Simulation summary

According to r²SCAN, the point defect H_i in Cu3Zr3O (Fd-3m, #227) (remark: with a doubt in its output) has a binding energy of an extra hydrogen atom to the host lattice of 0.44 eV. At the PBE0 level, Ca7Zr8Sb(BO3)16 (P-1) shows a formation energy per atom of -3.0 eV atom⁻¹. At the r²SCAN level, RuTi2 (I4/mmm, #139) shows a bulk modulus K of 175 GPa. According to the study of adsorption in HSE06 (starting from r2SCAN+rVV10's structures), PtZr3C(130) (Cmcm, #63) (slab: large) has a CO adsorption energy (HSE06) of -2.47 eV. According to r²SCAN, the point defect Cl_i in Ir2Ge5 (C2/c, #15) has a ΔV on adding one Cl atom of 37.0 Å³ and a change in total magnetic moment of the cell on adding one Cl atom of 0.00 μ_B. According to an optimally tuned hybrid with spin-orbit coupling, B4 MgSe has a theoretical VBM–CBM gap of 4.8 eV. In the lab, MgSe (zincblende, F-43m) shows a band gap of 4.0 eV. At the r²SCAN level, Mg2TeO5(010) (Cmcm, #63) shows an E_surf of 0.9 J/m^2. According to r²SCAN, SnZn10Rh18B8 (P4/mbm, #127) has a V/N of 12 Å³ per atom. In the lab, SnZn10Rh18B8 (P4/mbm) shows a volume of 12.20 Å³/atom (diffraction).